{"formula": "FeZnO2", "sg": "P-6m2", "xc": "r2SCAN meta-GGA", "remark": "not the ground state", "net magnetic moment [μB/atom]": 1.01}
{"formula": "PTaBr8", "sg": "P2/m", "xc": "PET-OMat-S+D3(BJ) (machine-learned potential)", "bulk modulus [GPa]": 16}
{"formula": "InTe", "sg": "Fm-3m", "case": "at 1 GPa", "xc": "PBEsol+D3", "volume [Å³/atom]": 27.9, "measured": "InTe (Fm-3m) at ambient pressure: volume 29.22 Å³/atom (diffraction)"}
{"formula": "Ti2CS2", "sg": "I4/mmm", "case": "-0.5% (001) biaxial strain", "xc": "optB88-vdW", "volume [Å³/atom]": 17.7}
{"formula": "ZrGe2Si3N8", "sg": "C2", "xc": "r2SCAN meta-GGA", "mean electron effective mass [m_e]": 0.46}
{"formula": "Hf2MoN3", "sg": "P-3m1", "xc": "r2SCAN meta-GGA", "density of states within about 0.2 eV of the Fermi level [states/eV per atom]": 0.435}
{"formula": "alpha-SnCN2H5I3", "sg": "Amm2", "case": "-1.5% [010] uniaxial strain", "xc": "mBJ", "mean electron effective mass [m_e]": 0.32}
{"formula": "BaCaHfTiO6", "sg": "F-43m", "case": "lattice parameters set to BaSrHfTiO6 values", "xc": "HSE06 hybrid DFT", "calculated band gap [eV]": 3.94}